Calculated properties

Mg4STe3 [P3m1] was studied in r2SCAN+D3(BJ), where its computed smallest direct gap equals 2.525 eV.
InAl2P2Sb [Cm] was studied in SOGGA11-X, where its computed smallest direct gap equals 3.450 eV.
Experimentally, unstrained ZrO2 (monoclinic, P21/c) has a smallest direct gap of 5.3 eV (electron energy loss spectroscopy). rutile-type zirconium dioxide (biaxially strained by +1% in the (001) plane) was studied in HSE12s, where its computed smallest direct gap equals 5.484 eV.
Within B3LYP, ZnAu2SiS4 [Pmn21] is found to have a computed smallest direct gap of 2.938 eV.
Within HSE06 hybrid DFT, In4PAs3 [Pmm2] is found to have a computed smallest direct gap of 0.619 eV.
Within r2SCAN meta-GGA, CsZnGaF6 [P312] (keeping the CsZnAlF6 lattice) is found to have a computed smallest direct gap of 5.860 eV.
Within DD-RSH-CAM, Na2LaTlI6 [R3] (P = 2 GPa) is found to have a computed smallest direct gap of 4.544 eV.
Within HSE12s, Ag2CdSnS4 [Pm] (uniaxially strained by +4.5% along [100], zero transverse strain) is found to have a computed smallest direct gap of 0.576 eV.
Within B3PW91, SrPH [R3m] is found to have a computed smallest direct gap of 3.144 eV.
InGaAlN3 [P3m1] (+1% uniaxial strain parallel to [0001]) was studied in mBJ, where its computed smallest direct gap equals 1.704 eV.
Within mTASK, LiScTe2 [R-3m] is found to have a computed smallest direct gap of 2.162 eV.
SrClI [P4/nmm] was studied in GW (G0W0@HSE06), where its computed smallest direct gap equals 6.323 eV.
Within r2SCAN meta-GGA, CaB2GeO6 [R-3] is found to have a computed smallest direct gap of 5.695 eV.
In3GaAlSb5 [Cm] (P = 4 GPa) was studied in HSE06 hybrid DFT, where its computed smallest direct gap equals 1.155 eV.
Within SCAN, GaScIn2N4 [Cmmm] is found to have a computed smallest direct gap of 1.283 eV.
Within HSE06 hybrid DFT, MgZn3Se3Te [P3m1] (biaxially strained by -0.5% in the (11-20) plane) is found to have a computed smallest direct gap of 1.513 eV, an energy relative to the unstrained cell of 0.378 meV/atom and a mean in-plane stress, positive in tension of -0.477 GPa.
SiHF3 (trifluorosilane) [Cmc21] (P = 4.5 GPa) was studied in rVV10, where its computed smallest direct gap equals 8.099 eV.
Within DSH, KNa2CuO2 [I4/mmm] is found to have a computed smallest direct gap of 5.915 eV.
CaAsO2Cl [P21/m] was studied in PBEsol+D3(BJ), where its computed smallest direct gap equals 4.085 eV.
Within HSE06 hybrid DFT, BeCu2Cl4 [I-42m] is found to have a computed smallest direct gap of 3.957 eV.
Within DFT (PBEsol), CuAu-ordered GaAlN2 [P-4m2] (P = 7.5 GPa) is found to have a computed smallest direct gap of 3.033 eV.
Sc3In3Ga2N8 [P2/m] (biaxially strained by +1.2% in the (010) plane) was studied in r2SCAN+D3(BJ)+SOC, where its computed smallest direct gap equals 1.943 eV.
Mg2Zn2STe3 [Pmm2] (+3% uniaxial strain along [100]) was studied in HSE06 hybrid DFT, where its computed smallest direct gap equals 2.187 eV.
Within HSE12s, Al2BN2P [Imm2] is found to have a computed smallest direct gap of 2.308 eV.